Calculated properties

dicobalt carbide (001) (Pnnm), film thickness 7.1 Å / PET-OMat-S (machine-learned potential) / surface energy 2.5 J m-2
Ga3Ba2Si (Fmmm) / GAM / D(E) averaged from about 0.4 eV below to about 0.4 eV above E_F 0.569 states/eV per atom
CdCu2GeS3Te (Cm), Cu-site Pb, 1/8 substitution / vdW-DF3-opt2 (remark: doubtful: it includes the strain energy of another functional's geometry) / ΔE_sub 0.8 eV
Ga3In2As4Sb (I-4m2), neutral As self-interstitial, 30-atom supercell, referenced to the pure elements / HSE06 hybrid DFT (remark: doubtful: it includes the strain energy of another functional's geometry) / energy of formation 2.6 eV
In5PtCa (P4/mmm) / DFT (PBEsol) / D(E) averaged from about 0.4 eV below to about 0.4 eV above E_F 0.342 states/eV per atom
PdPt3Sr2Si4 (P-4m2), neutral Sr-on-Pt antisite (4-fold site), 30-atom supercell / DFT (PBEsol) / D(E) averaged from about 0.4 eV below to about 0.4 eV above E_F 0.442 states/eV per atom
HgAg2SiSe2Te2 (Aem2) / HSE06 hybrid DFT / median optical transition energy 4.436 eV
Tl2MgCl4 (100) (C2/m), film thickness 11.6 Å / vdW-DF-C09 / electron affinity (EA) 2.9 eV
SnLiRbBr5Cl (P1) / AM05 / volume 36 A^3/atom
HgScCsF6 (P312), neutral H interstitial, 27-atom supercell, referenced to the pure elements / r2SCAN+D3(BJ)-ATM / energy of formation 0.4 eV
germanium disulfide (P42/nmc), Ge-site Pt, 1/8 substitution / HSE06+D3(BJ) / calculated largest gap near E_F 0.709 eV / calculated ε(lowest unoccupied) − ε(highest occupied) 0.469 eV [observed: undoped GeS2 (phase not stated): band gap 3.4 eV]
Ru3Sn2S2 (R-3m), neutral H interstitial, 28-atom cell / HSE06 hybrid DFT / D(E) averaged from about 0.4 eV below to about 0.4 eV above E_F 0.525 states/eV per atom
red lead (Pbam), Pb-site In (site 1 of 2), 1/12 substitution / TPSS (remark: doubtful: it includes the strain energy of another functional's geometry) / ΔE_sub -0.7 eV
cubic rubidium nickel fluoride (Pm-3m), neutral Ni monovacancy, 30-atom supercell / r2SCAN meta-GGA (remark: doubtful: the moment doesn't fit the electron count, so bands are partly filled on this k-mesh) / calculated largest gap near E_F 1.791 eV / calculated ε(lowest unoccupied) − ε(highest occupied) 0.000 eV
thallium arsenic selenide (R3m) / DFT-LDA / volume 27 A^3/atom [observed: volume 28.50 Å³/atom (diffraction)]
Sn5S6 (C2/m) / DFT (PBEsol) / G_Hill 12.72 GPa / VRH-averaged elastic modulus E 32.33 GPa / VRH Poisson's ratio 0.271 / longitudinal acoustic velocity (polycrystalline average) 2.911 km s⁻¹ / v_t (polycrystal) 1.631 km s⁻¹ / Debye temperature derived from elastic moduli 185.3 K